Calculated properties

CoPdNi4 (space group P3m1) / SevenNet-0 (machine-learned potential) / Voigt–Reuss–Hill shear modulus 54.92 GPa / Young's modulus E in the Hill approximation 151.1 GPa / elastic stiffness constant C<sub>11</sub> 315.9 GPa / elastic stiffness constant C<sub>12</sub> 175.3 GPa / elastic stiffness constant C<sub>13</sub> 123.5 GPa / elastic stiffness constant C<sub>33</sub> 343.4 GPa
Sn<sub>2</sub>AuAgSb<sub>2</sub> (space group P-4m2, no. 115) / HSE06 hybrid DFT / average volume per atom 26.3 A^3/atom
Yb<sub>5</sub>Si<sub>3</sub> (space group P6<sub>3</sub>/mcm, no. 193), (10-11) face, 4.8 Å thick layer / PET-OMat-S (machine-learned potential) / surface energy 1.23 J m⁻²
SnLa<sub>2</sub>SrO<sub>6</sub> (space group R3, no. 146), Ce atom occupying a La lattice site (CeLa) (site 2 of 2), 1/8 substitution / HSE06 hybrid DFT (remark: doubtful) / theoretical largest gap near E<sub>F</sub> 2.653 eV
Ni<sub>2</sub>BaP<sub>2</sub>O<sub>8</sub> (space group R-3, no. 148) / r2SCAN meta-GGA / density 4.767 g cm⁻³ / avg. NN distance r<sub>NN</sub> 1.718 angstrom / cell length a 4.792 angstrom / lattice parameter c 23.36 angstrom / average bond length from Ni to its 6 closest atoms 2.056 angstrom; vs expt.: a = 4.8, c = 23.273 Å (diffraction)
La5In3 (space group I4/mcm) / HISS / D(E) averaged from about 0.4 eV below to about 0.4 eV above E<sub>F</sub> 0.710 states/eV per atom
ScSb<sub>3</sub>Se<sub>4</sub>Te<sub>2</sub> (space group P1, no. 1), neutral Sb vacancy defect (VSb) (site 2 of 3), 30-site supercell, all Δμ = 0 relative to the elemental phases / SevenNet-0+D3(BJ) (machine-learned potential) / ΔE<sub>f</sub> 1.48 eV
CuRh<sub>3</sub>Ca<sub>2</sub>Sb<sub>4</sub> (space group C222, no. 21), Na atom occupying a Ca lattice site (NaCa), 1/6 substitution / HSE06 hybrid DFT / D(E) averaged from about 0.4 eV below to about 0.4 eV above E<sub>F</sub> 0.402 states/eV per atom
CuGdGe (space group P6<sub>3</sub>/mmc, no. 194) / HSE06 hybrid DFT / magnetization M 2.36 μB/atom
GaPdMg (space group P-62m, no. 189), (10-10) face, 14.9 Å thick layer / r2SCAN meta-GGA / workfunction 4.25 eV
KInSe (space group Cmcm), (110) surface, 11.8 Å film / optB88-vdW / theoretical direct band gap 0.352 eV
WNb<sub>3</sub>O<sub>6</sub> (space group P1, no. 1) / HSE06 hybrid DFT (remark: doubtful: the cell's symmetry or starting geometry may have kept it from a lower structure) / D(E) averaged from about 0.4 eV below to about 0.4 eV above E<sub>F</sub> 0.474 states/eV per atom
CrTa<sub>3</sub>Se<sub>8</sub> (space group P-6m2, no. 187), neutral He at an interstitial site (He<sub>i</sub>), 36 atoms/cell / r²SCAN+rVV10 (remark: not the ground state) / D(E) averaged from about 0.4 eV below to about 0.4 eV above E<sub>F</sub> 0.410 states/eV per atom / spin polarization around the Fermi energy 15.39 % / total spin magnetic moment of the cell 8.374 μB / largest on-site spin moment 2.823 μB
NbTe<sub>5</sub> (space group Cmcm, no. 63), two-dimensional structure, layer count 1 / HSE06+D3(BJ) / D(E) averaged from about 0.2 eV below to about 0.2 eV above E<sub>F</sub> 0.312 states/eV per atom
PdCuZnAl (space group P4mm), (110) surface, 10.7 Å film / r²SCAN+D3(BJ) / surface energy 1.73 J m⁻²
hexagonal Laves phase Cr<sub>2</sub>Nb, (10-10) face, 12.6 Å thick layer / r2SCAN meta-GGA / avg. NN distance r<sub>NN</sub> 2.469 angstrom / slab thickness between the outermost nuclei 11.03 angstrom / shortest interatomic contact 2.187 angstrom